Computed values

Within DFT (LDA), Cd₆Se₅Te in Cm (+1.6% biaxial strain in the (100) plane) is found to have a cell volume per atom of 29 A^3/atom.

Within PET-OMat-S (machine-learned potential), EuZnSiSe4 in Ama2 (remark: without LO-TO splitting) is found to have a highest phonon wavenumber at q = 0 (without LO–TO splitting) of 407 cm-1.

Within DFT-PBEsol, monoclinic ZrO₂ (+1% uniaxial strain along [001]) (remark: doubtful) is found to have a directional harmonic mean hole mass ⟨1/mh*⟩⁻¹ of 2.598 m₀.

Within optB88-vdW, BiSbO₂Te₂ in Cmmm is found to have a cell volume per atom of 25 A^3/atom.

chalcopyrite LiInTe₂ was studied in HSE06@PBE, where its calculated Eg^dir equals 2.141 eV. In experiments on it, the band gap is 1.46 eV (chalcopyrite).

Within optB88-vdW, ordered W₀.₅Mo₀.₅O₃ in Imma (remark: doubtful: it includes the strain energy of another functional's geometry) is found to have a formation energy from the elements of -2.3 eV atom⁻¹.

Within DFT-PBE, ordered Si₀.₅Ge₀.₅ in C2/m is found to have a directional harmonic mean hole mass ⟨1/mh*⟩⁻¹ of 0.126 m₀.

Within DFT-r2SCAN, HgZn3S4 in Pm (+3% biaxial strain in the (010) plane, other dimensions held) is found to have an average nearest-neighbor distance ⟨dNN⟩ of 2.403 angstrom, a minimum first-shell coordination distance d_min of Zn of 2.345 angstrom and a largest Zn–ligand distance in the first coordination shell of 2.433 angstrom.

Nb3TaCo12 in R-3m was studied in SevenNet-0 (machine-learned potential), where its VRH shear modulus G equals 60.30 GPa, its Young's modulus (Voigt–Reuss–Hill average) equals 166.0 GPa, its c11 equals 317.5 GPa, its c12 equals 184.1 GPa, its c13 equals 170.6 GPa and its c33 equals 329.8 GPa.

Within HSE06@PBE, In2AlGaN4 in Cm (+1% biaxial strain in the (100) plane, other dimensions held) is found to have a calculated bandgap of 1.8 eV.

NaI in I4₁/amd was studied in PBE+D3(BJ), where its cell volume per atom equals 35 A^3/atom. In experiments on NaI (Fm-3m), the volume is 33.90 Å³/atom (diffraction).

Within PET-OMAD-S (machine-learned potential), ordered HfGeSe₀.₅S₀.₅ in P4mm is found to have a c44 of 69.04 GPa.

ordered In₀.₂₅Al₀.₇₅ in P6̄m2 (on the lattice of CdAl3) was studied in WC, where its lowest optical phonon frequency at Γ (imaginary shown as negative) equals 46.22 cm-1.

La₂GeSiO₇ in Cm was studied in DFT-PBE, where its bulk elastic modulus equals 105 GPa.

Co₃Fe in Pm3̄m was studied in PW91, where its cell volume per atom equals 11 A^3/atom.

ordered Sc₀.₁₂₅Al₀.₈₇₅N in Cm (+3% shear strain between [100] and [001]) was studied in DFT-PBEsol, where its calculated bandgap equals 3.9 eV.

NiV₂ in Fm3̄m was studied in DFT-PBEsol, where its electronic DOS in a window of about ±0.2 eV centered on the Fermi energy equals 1.820 states/eV per atom, its average vF equals 2.447 10⁵ m/s, its c11 equals 201.4 GPa, its c12 equals 159.1 GPa and its c44 equals -7.57 GPa.

ordered ZrSe₀.₅S₀.₅ in Imm2 was studied in PET-MAD-S 1.6 (machine-learned potential), where its cell volume per atom equals 19 A^3/atom.

wurtzite BP in P6₃mc was studied in DFT-HSE06, where its calculated Eg^dir equals 3.640 eV. Experiment gives BP (F-43m) a smallest direct gap of 4.25 eV (film, photo- and electroreflectance).

Within LAK, FeSe in Cmme (+1.2% biaxial strain in the (001) plane) is found to have a largest atomic spin magnetic moment of 2.907 Bohr magnetons.

Within HSE06@PBE, a 2D sheet of Bi₅SbSeTe₈ (-2% biaxial strain in its plane) is found to have a calculated bandgap of 1.3 eV.

Within PET-OMAD-S (machine-learned potential), high quartz (SiO₂) is found to have a cell volume per atom of 14 A^3/atom. In experiments on SiO2 (P6222), the volume is 13.23 Å³/atom (diffraction).

Within PET-OMAD-S (machine-learned potential), ZrTi2NbSi8 in Pm is found to have a cell volume per atom of 15 A^3/atom.

Y₃Sc₂GaN₆ in Cm was studied in DFT-r2SCAN, where its directional harmonic mean hole mass ⟨1/mh*⟩⁻¹ equals 0.440 m₀.

Within DFT (LDA), rock salt TaC in Fm3̄m (+1.5% uniaxial strain along [111]) is found to have a density of states at the Fermi level of 0.326 states/eV per atom and an average vF of 9.373 10⁵ m/s.

ordered Ga₁.₅Al₀.₅NAs in P4̄m2 was studied in SevenNet-l3i5 (machine-learned potential) (remark: doubtful: it relaxed to a cell whose proportions differ from the given one's by over 8%), where its c44 equals 43.00 GPa.

Within HSE06@PBE, RbAsF6 in R-3 is found to have a calculated bandgap of 7.6 eV.

Within DFT (LDA), Cu₁₀Hg₂Sb₄S₁₃ in I4̄2m is found to have a calculated bandgap of 0.2 eV.

Within DFT-PBEsol, LaHf₂Zr in Pmm2 is found to have an electronic DOS in a window of about ±0.2 eV centered on the Fermi energy of 1.179 states/eV per atom and an average vF of 2.568 10⁵ m/s.

ordered Ga₀.₆Al₀.₄P₀.₆As₀.₄ in Imm2 was studied in DFT-PBEsol, where its unit cell dimension a equals 3.917 angstrom, its unit-cell parameter b equals 3.918 angstrom, its cell parameter along the c axis equals 27.64 angstrom, its density ρ equals 3.961 g/cm³ and its average nearest-neighbor distance ⟨dNN⟩ equals 2.385 angstrom.

TiMo in R-3m was studied in DFT-PBEsol, where its formation energy from the elements equals 0.2 eV atom⁻¹.

YScO₃ in P6₃/mmc was studied in DFT-HSE06, where its calculated Eg^dir equals 4.923 eV.